First-principles data

* La2MoO6 (P21/c), Nb substituting for Mo, 1 in 4: r²SCAN+rVV10 computed widest band gap in the vicinity of the Fermi level 2.577 eV, computed energy of the lowest unoccupied state relative to the highest occupied state 0.087 eV [experimental value: undoped La2MoO6 (I-42m): band gap = 3.65 eV (powder, absorption edge from reflection spectrum)]
* ordered Sn0.2Si0.8 (I-4m2): GW (G0W0 from HSE06) computed widest band gap in the vicinity of the Fermi level 0.537 eV, computed energy of the lowest unoccupied state relative to the highest occupied state 0.537 eV
* LaTiNbO6 (lanthanum titanium niobium oxide) (C2), nitrogen substituting for oxygen (N_O) (site 2 of 6), on 1 of 24 sublattice sites: HSEsol computed widest band gap in the vicinity of the Fermi level 2.389 eV, computed energy of the lowest unoccupied state relative to the highest occupied state 1.879 eV, net μ_spin per cell 1 Bohr magnetons, maximum site-projected spin moment 0.669 Bohr magnetons
* RbH4VO2F4 (C2/c), neutral F vacancy (site 1 of 2), 24-atom cell: MS-PBEl computed widest band gap in the vicinity of the Fermi level 3.547 eV, computed energy of the lowest unoccupied state relative to the highest occupied state 0.029 eV
* In2GaAl3P6 (indium gallium aluminum phosphide) (P3m1), neutral indium vacancy (V_In) (site 2 of 2), calculated in a cell of 36 atoms: GGA-PBEsol (remark: doubtful) computed widest band gap in the vicinity of the Fermi level 0.566 eV
* ScBr3 (scandium bromide), two-dimensional (2D) nanosheet: r²SCAN+D3(BJ)-ATM computed widest band gap in the vicinity of the Fermi level 3.479 eV, computed energy of the lowest unoccupied state relative to the highest occupied state 3.479 eV
* YTlSeTe (R3m), tin substituting for yttrium (Sn_Y), on 1 of 7 sublattice sites: DFT-LDA computed widest band gap in the vicinity of the Fermi level 0.874 eV, computed energy of the lowest unoccupied state relative to the highest occupied state 0.000 eV
* CaBi2S4 (calcium bismuth sulfide), neutral bismuth vacancy (V_Bi) in a sheet, calculated in a cell of 28 atoms: HSE computed widest band gap in the vicinity of the Fermi level 1.361 eV, computed energy of the lowest unoccupied state relative to the highest occupied state 1.361 eV, net μ_spin per cell 1 Bohr magnetons, maximum site-projected spin moment 0.314 Bohr magnetons